First-principles data

| Compound | Symmetry | System | experiment | Method | Result |
|---|---|---|---|---|---|
| trigonal LiIO3 | #143 | - | LiIO3 (P63): band gap = 4.43 eV (experimental indirect gap at room temperature) | HSE | calculated max. energy gap near EF 5.201 eV; calculated HOMO-LUMO energy gap ΔEHL 5.201 eV |
| orthorhombic BN | #36 | ε_biaxial = +1%, strain plane (11-20) | unstrained BN (phase not stated): band gap = 6.4 eV (300 K, indirect) | GGA-PBE | calculated max. energy gap near EF 5.244 eV; calculated HOMO-LUMO energy gap ΔEHL 5.244 eV |
| CuPt-ordered In0.5Al0.5P | - | Hg dopant on an In site, 1 in every 7 substituted | In0.5Al0.5P (zincblende random alloy, F-43m): smallest direct gap = 2.6 eV (film, low-temperature optical absorption) | r²SCAN | calculated max. energy gap near EF 1.497 eV; calculated HOMO-LUMO energy gap ΔEHL 0.000 eV |
| orthorhombic YScInN3 | #44 | - | - | r2SCAN0 | calculated max. energy gap near EF 3.313 eV; calculated HOMO-LUMO energy gap ΔEHL 3.313 eV |
| Mg7Ge7C2N12 | R-3 | far pair | - | HSE | calculated max. energy gap near EF 2.645 eV; calculated HOMO-LUMO energy gap ΔEHL 0.000 eV; total spin magnetic moment of the cell 2 μB; largest atomic spin magnetic moment 0.305 μB |
| InAl3O6 | R3 | - | - | HSE06@PBE | calculated max. energy gap near EF 5.194 eV; calculated HOMO-LUMO energy gap ΔEHL 5.194 eV |
| As2S3 | - | atomically thin sheet | - | GGA-PBEsol | calculated max. energy gap near EF 1.889 eV; calculated HOMO-LUMO energy gap ΔEHL 1.889 eV |
| AgInS2 | Fdd2 | Pb substituting for Ag, under -1% of biaxial strain in the (110) plane, 1 in 8 | undoped AgInS2 (orthorhombic): band gap = 1.98 eV (bulk value) | GGA-PBEsol | calculated max. energy gap near EF 0.542 eV; calculated HOMO-LUMO energy gap ΔEHL 0.000 eV |
| Ga3AlN4 | P3m1 | Si substituting for N (site 1 of 4), 1 in 16 | Al0.25Ga0.75N (alloy, amorphous): optical gap = 4.1 eV (film, from transmission cutoff near 300 nm, UV-visible transmission) | GGA-PBE | calculated max. energy gap near EF 0.272 eV; calculated HOMO-LUMO energy gap ΔEHL 0.000 eV |
| spinel CdIn2O4 | #227 | - | - | GGA-PBEsol | calculated max. energy gap near EF 0.944 eV; calculated HOMO-LUMO energy gap ΔEHL 0.944 eV |
| Mg5Zn3O8 | P-1 | neutral Mg-on-Zn antisite (site 1 of 2), 32-atom cell | - | GGA-PBE | calculated max. energy gap near EF 2.506 eV; calculated HOMO-LUMO energy gap ΔEHL 2.506 eV |
| monoclinic In3Al2P4As | #8 | Zn dopant on an In site (site 2 of 3), 1 in every 9 substituted | - | GGA-PBE | calculated max. energy gap near EF 1.255 eV; calculated HOMO-LUMO energy gap ΔEHL 0.000 eV |